With PBE0@PBE, we obtain for a CaSrO4(100) slab in I422, no. 97 (t_film = 7.3 Å) a theoretical band gap of 4.65 eV.
Calculations on a PdNi5(001) slab in P2/m, no. 10 (t_film = 18.3 Å) with DFT (PBEsol) yield a specific surface energy of 2.39 J/m^2.
With r²SCAN+rVV10, we obtain for a Fe-for-Ni substitution in ThNi2B2C in I4/mmm, no. 139 (1 out of 10) a near-Fermi-level density of states (DOS, window half-width ≈ 0.4 eV) of 0.478 states/eV per atom.
Calculations on the (10-10) surface of wurtzite ZnO in P63mc (8.5 Å film) with DFT (PBEsol) yield an E_vac − E_CBM of 4.77 eV. When it is measured, the electron affinity is 4.6 eV ((10-10) face).
Calculations on CoCu in P-6m2, no. 187 with r2SCAN meta-GGA yield a net spin moment of 0.89 Bohr magnetons per atom.
Calculations on the (11-20) surface of TiSiC2 in P63mc (4.8 Å film) with PW91 yield an E_vac − E_CBM of 4.05 eV.
Calculations on the (111) surface of diamond (C) (H-terminated 14.4 Å slab) with PBE0@PBE yield a theoretical band gap of 3.93 eV. As measured, C (diamond, Fd-3m) has a band gap of 5.45 eV (undoped).
Calculations on Ge2As2O in Cmc21 with RPBE yield a theoretical band gap of 0.81 eV.
With DFT (PBEsol), we obtain for a Nb-for-Ta substitution in LaAgTa2O7 in I-4m2, no. 119 (1 out of 8) an a of 3.880 angstrom, a cell parameter along the c axis of 21.18 angstrom, an avg. dopant–NN distance (6 neighbors) of 2.001 angstrom and a per-atom volume change ΔV/V0 of -0.027 %.
With DFT (PBEsol), we obtain for a slab cut parallel to the (110) plane of Li2GaPTe (thickness t ≈ 10 Å (ordered-cell indices), Cu substitution at the outermost Li sites) (remark: doubtful) a near-Fermi-level density of states (DOS, window half-width ≈ 0.2 eV) of 0.326 states/eV per atom.
Calculations on a neutral Nb vacancy in Li2TaNbO6 in R3, no. 146 (40 atoms per supercell) with r2SCAN meta-GGA yield a mean outward NN displacement Δr around the defect of 0.249 angstrom and a maximum atomic displacement in the host lattice of 0.664 angstrom.
With HSE06 hybrid DFT, we obtain for LiCoF4 in P2_1/c, no. 14 (remark: not the ground state) a net spin moment of 0.33 Bohr magnetons per atom.
Calculations on a Sb-for-Se substitution (next to 3 W) in TaWS2Se2 in P3m1, no. 156 (1 out of 8) with rVV10 yield a ΔE_sub of 2.01 eV.
Calculations on an AlB2-type ScB2(11-20) slab (t_film = 6.3 Å) with DFT (PBEsol) yield a near-Fermi-level density of states (DOS, window half-width ≈ 0.2 eV) of 0.603 states/eV per atom.
With DFT (PBE), we obtain for WMoN2 in P3m1, no. 156 (remark: doubtful: it includes the strain energy of another functional's geometry) a formation energy from the elements of -0.27 eV atom⁻¹.
With DFT-LDA, we obtain for the (100) surface of Ag2Se in Cmcm (4.5 Å film) a specific surface energy of 0.50 J/m^2.
With r²SCAN+rVV10, we obtain for a Sn-for-Pt substitution in PtSSe in P3m1, no. 156 (1 out of 9) a near-Fermi-level density of states (DOS, window half-width ≈ 0.4 eV) of 0.098 states/eV per atom.
With DFT (PBEsol), we obtain for a 2H-CuGaO2(11-20) slab in P6_3/mmc, no. 194 (t_film = 7.4 Å) a mean distance to the closest neighbouring atom of 1.857 angstrom, a separation of the film's two opposite outermost atomic planes of 6.030 angstrom and a shortest interatomic contact of 1.824 angstrom.
With WC, we obtain for Zn3S2Se in P2_1, no. 4 a theoretical largest gap near EF of 1.661 eV and a theoretical highest occupied to lowest unoccupied eigenvalue gap of 1.661 eV.
With r2SCAN meta-GGA, we obtain for CdGa2S4 in Fd-3m, no. 227 a theoretical largest gap near EF of 1.943 eV and a theoretical highest occupied to lowest unoccupied eigenvalue gap of 1.943 eV. In experiments on CdGa2S4 (I-4), the band gap is 3.44 eV.
Calculations on a Re-for-Ta substitution in TaMoS4 in P-3m1, no. 164 (1 out of 6) with PBE+D3(BJ) yield a near-Fermi-level density of states (DOS, window half-width ≈ 0.4 eV) of 0.252 states/eV per atom.
With HSEsol, we obtain for a slab cut parallel to the (100) plane of PaSb2 (roughly 9 angstroms thick) a theoretical band gap of 0.29 eV.
Calculations on a face-centered cubic Ba(111) slab (t_film = 14.3 Å) with r2SCAN meta-GGA yield a vacuum work function of 2.33 eV. In experiments on Ba (Im-3m), the work function is 2.51 eV (average of reported values).
With DFT (PBE), we obtain for InGaO3 in P6_3/mmc, no. 194 an a of 3.369 angstrom and a cell parameter along the c axis of 12.22 angstrom. In experiments on it, a = 3.31, c = 12.039 Å (diffraction).